BaB2S4 (Cc), -1.2% biaxial strain in the (100) plane / GGA-PBEsol / mean atomic volume: 20 Å³ per atom; vs measured: unstrained BaB2S4 (Cc): volume = 20.99 Å³/atom (diffraction)
orthorhombic Ta₂O₅ (Cmmm), +0.8% [010] uniaxial strain / SevenNet-l3i5 (machine-learned potential) / mean atomic volume: 14 Å³ per atom; vs measured: unstrained Ta2O5 (Pmmm): volume = 12.73 Å³/atom (diffraction)
tetragonal TaSi₅Ge₆ (P4̄m2), pressure: 4 GPa / GFN1-xTB (tight binding) / electronic density of states near the Fermi level (within about 0.4 eV): 0.595 states/eV per atom
Hf2GeSiO8 (I-4) / GGA-PBE / me*: 1.22 mₑ
hexagonal SiO₂ (P6₂22), +0.5% biaxial strain parallel to (0001) / GGA-PBEsol / mean atomic volume: 14 Å³ per atom; vs measured: unstrained SiO2 (P6222): volume = 13.23 Å³/atom (diffraction)
tetragonal Th₃Ge₂ (P4/mbm), -2.25% biaxial strain parallel to (001) / r²SCAN (remark: without LO-TO splitting) / highest Γ-point phonon frequency: 197 cm-1
monoclinic Cu₇LiO₄ (P2/m) / B3LYP / calculated Eg (direct): 2.739 eV
hexagonal NbCoSe₄ (P6̄m2) / rev-vdW-DF2 / mass density: 6.408 g cm⁻³ / mean nearest-neighbor separation: 2.495 Å / unit-cell parameter a: 3.415 Å / unit-cell edge length c: 12.00 Å / ⟨d⟩ from the Co site to its 6 NNs: 2.390 Å
rhombohedral Cu₃AgO₂ (R3̄m) / LDA / mean atomic volume: 13 Å³ per atom
tetragonal InCdTeSe (P4/mmm), +3% [110] uniaxial strain / PBE+D4 / calculated VBM–CBM gap: 0.0 eV
orthorhombic TiCrHfN₃ (Imm2) / SevenNet-0 (machine-learned potential) / G_VRH: 84.35 GPa / VRH-averaged elastic modulus E: 228.5 GPa / VRH Poisson's ratio: 0.354 / polycrystalline longitudinal elastic wave velocity vl: 6.559 km s⁻¹ / vt (polycrystal): 3.116 km s⁻¹ / Debye temperature from elastic constants: 481.1 K
rhombohedral RuAl (R3̄m) / GGA-PBE / electronic density of states near the Fermi level (within about 0.2 eV): 0.722 states/eV per atom / average vF: 4.326 10⁵ m/s
rhombohedral ZnSiN₂ (R3m), +1.5% biaxial strain parallel to (0001) / MACE-MPA-0 (machine-learned potential) (remark: without LO-TO splitting) / highest Γ-point phonon frequency: 952 cm-1
monoclinic W₇Al (P2/m) / EAM (force field) (remark: without LO-TO splitting) / highest Γ-point phonon frequency: 319 cm-1
orthorhombic Ta₃ZrSi₄ (Pmmm) / LDA / electronic density of states near the Fermi level (within about 0.2 eV): 0.393 states/eV per atom
monoclinic ordered Ga₀.₇₅Al₀.₂₅P₀.₅As₀.₅ (Cm) / SCAN (remark: doubtful: it includes the strain energy of another functional's geometry) / enthalpy of formation: -0.5 eV per atom
rhombohedral BiNaSe₂ (R3̄m) / PBE+D3 / mean atomic volume: 27 Å³ per atom
cubic RuNbBa₂O₆ (Fm3̄m) / GGA-PBE / mass density: 6.943 g cm⁻³ / mean nearest-neighbor separation: 2.190 Å / unit-cell parameter a: 8.144 Å / ⟨d⟩ from the Nb site to its 6 NNs: 2.011 Å
BaSrF4 (R-3m) / PBEsol+D3(BJ) / calculated VBM–CBM gap: 6.4 eV
PbWS3Se (P3m1), on the lattice of SnWS3Se / GGA-PBEsol / electronic density of states near the Fermi level (within about 0.2 eV): 0.641 states/eV per atom
tetragonal NbGe₂ (I4/mmm) / GGA-PBE / electronic density of states near the Fermi level (within about 0.2 eV): 0.316 states/eV per atom / average vF: 6.908 10⁵ m/s / G_VRH: 114.2 GPa / VRH-averaged elastic modulus E: 269.0 GPa / elastic constant C11: 225.7 GPa / elastic constant C12: 112.2 GPa
SnBa₅O₆, free-standing 2D crystal / GGA-PBE / average in-plane Young's modulus Y2D: 23.04 N/m / directionally averaged hole effective mass (harmonic mean): 7.091 mₑ
orthorhombic SnTi₂Ba₃O₉ (Cmmm), -0.75% biaxial strain parallel to (010) / GGA-PBEsol / calculated VBM–CBM gap: 2.4 eV
cubic Co₂NiO₄ (Fd3̄m) / r²SCAN / electronic density of states near the Fermi level (within about 0.4 eV): 0.420 states/eV per atom / electron spin polarization in an energy window around EF: -99.23 % / maximum atom-resolved spin moment: 1.551 μB
Sr2HfTiO6 (P4/mcc) / SevenNet-0 (machine-learned potential) / maximum zone-centre phonon frequency ω_max of the modelled cell: 829.5 cm-1 / energy relative to the I4/m ordering: 7.954 meV atom⁻¹
hexagonal InTaMgC (P6̄m2) / PBEsol+SOC / calculated VBM–CBM gap: 0.0 eV
trigonal GaIn₅N₆ (P31m), +2% [11̄00] uniaxial strain / PET-OMAD-S (machine-learned potential) / mean atomic volume: 15 Å³ per atom
FeNi (R-3m) / SevenNet-0 (machine-learned potential) / ΔE relative to the CsCl-type structure: -45.76 meV atom⁻¹
monoclinic TaRhSr₄O₈ (C2/m) / r²SCAN / enthalpy of formation: -2.8 eV per atom
hexagonal MoTaAs₂Cl₂ (P6̄m2), keeping the TaMoP₂Cl₂ lattice / PBE+D3(BJ) / mean nearest-neighbor separation: 2.536 Å / ⟨d⟩ from the As site to its 3 NNs: 2.564 Å
zinc-blende InP (F-43m) / MS2 / mean atomic volume: 26 Å³ per atom; vs measured: volume = 25.03 Å³/atom (diffraction)
hcp Cu / SevenNet-0 (machine-learned potential) / mean atomic volume: 12 Å³ per atom; vs measured: Cu (Fm-3m): volume = 11.83 Å³/atom (diffraction)